tetragonal BaO2 (space group I4/mmm), +1.2% shear strain between [001] and [110]; HSE06; calculated smallest direct gap 3.850 eV
LaAuOSe (space group P4/nmm); r²SCAN+D3(BJ); calculated smallest direct gap 0.786 eV
Bi₄TeSe₅ (space group Cm); HSE06+D3(BJ); calculated smallest direct gap 0.447 eV
InAlSb₂ (space group P-4m2), biaxially strained by -1.6% in the (001) plane; HSE06; calculated smallest direct gap 1.203 eV; energy relative to the unstrained cell 4.057 meV/atom; mean in-plane stress, positive in tension -1.291 GPa
MgZnTe₂ (space group P-4m2), -1.2% uniaxial deformation along [001]; PBEsol+D3(BJ); calculated smallest direct gap 1.679 eV
Ag₂ZnSiO₄ (space group Pc), biaxially strained by +3% in the (001) plane; r²SCAN+SOC; calculated smallest direct gap 0.977 eV
Ga₃Al₃B₂P₈ (space group R3m); HSE06; calculated smallest direct gap 1.546 eV; hole mass (harmonic mean over directions) 0.341 m_e
monoclinic Cu₂GeS₃, +1.5% biaxial (001) strain at constant perpendicular cell length; HISS; calculated smallest direct gap 1.957 eV; energy relative to the unstrained cell 4.607 meV/atom; mean in-plane stress, positive in tension 2.567 GPa; vs experimental value: unstrained Cu2GeS3 (Cc): band gap = 1.59 eV (exciton photoluminescence)
CdPb3S3Se (space group R3m), on the lattice of CdHg3S3Se; r²SCAN (remark: doubtful: a control may not isolate what it is meant to, or may not be quite as described); calculated smallest direct gap 0.842 eV
ZnCN2 (space group I-42d), at 6 GPa; r²SCANh; calculated smallest direct gap 5.037 eV
Cs₂K₂OBr₂ (space group I4/mmm), using the Cs₂K₂OI₂ cell parameters; HSE06; calculated smallest direct gap 2.432 eV
CdZn₃Se₃Te (space group Cm), +1.5% uniaxial deformation along [001]; MN12-SX; calculated smallest direct gap 1.178 eV
SiC (space group P-6m2), 3 GPa; GFN1-xTB (tight binding); calculated smallest direct gap 1.931 eV; vs experimental value: SiC (3C, F-43m) at ambient pressure: smallest direct gap = 6.0 eV (298 K)
InAl₃Sb₄ (space group P3m1), biaxially strained by +2% in the (11-20) plane; PBEsol+D3(BJ); calculated smallest direct gap 0.369 eV
GaSi₂HS (space group P3m1); r²SCAN+rVV10; calculated smallest direct gap 1.447 eV
MgCdZn₂Te₄ (space group I-42m); HLE17; calculated smallest direct gap 1.953 eV
Cd₆HfO₈ (space group Fm-3m); DSH+SOC; calculated smallest direct gap 2.292 eV
InScAl₃N₅ (space group R3m), -1.2% uniaxial deformation along [0001]; HSE12; calculated smallest direct gap 3.256 eV; energy relative to the unstrained cell 1.921 meV/atom; uniaxial stress, positive in tension -4.222 GPa
MgLu2HfO6 (space group R-3); HSE06; calculated smallest direct gap 6.007 eV
GaBNP (space group P3m1), 2 GPa; r²SCAN; calculated smallest direct gap 0.796 eV
SrPdTe (space group F-43m); QSGW; calculated smallest direct gap 1.143 eV
WMoS₃Te (space group P3m1); LDA; calculated smallest direct gap 0.752 eV
NBrCl (space group P-1), biaxially strained by +0.8% in the (100) plane; GW (G₀W₀@HSE06); calculated smallest direct gap 5.092 eV
Ca₂TaN₃ (space group C2/c); HSEsol; calculated smallest direct gap 2.748 eV; hole mass (harmonic mean over directions) 0.526 m_e; shear modulus (Hill average) 59.25 GPa; Young's modulus (Hill average) 155.0 GPa; Poisson's ratio (Hill average) 0.308; longitudinal speed of sound in a polycrystal 6.173 km/s